Simulation summary

platinum copper phosphide Pt5CuP (P4/mmm), -1.2% [100] uniaxial strain
functional: LDA
volume per atom: 14.4 A^3/atom

Ni4Ag5Cu intermetallic (P4/mmm)
functional: PBEsol
bulk modulus B0: 157 GPa

manganese mercury carbide Mn2HgC (R-3m)
functional: RPA@PBEsol
remark: doubtful: it includes the strain energy of another functional's geometry
heat of formation: -0.01 eV atom⁻¹

V2AlC MAX phase (P63/mmc)
functional: RPA@r²SCAN
heat of formation: -0.54 eV atom⁻¹
measured: formation enthalpy = -188 kJ/mol (give or take 0.037, at 298 K, from a reaction's equilibrium temperature)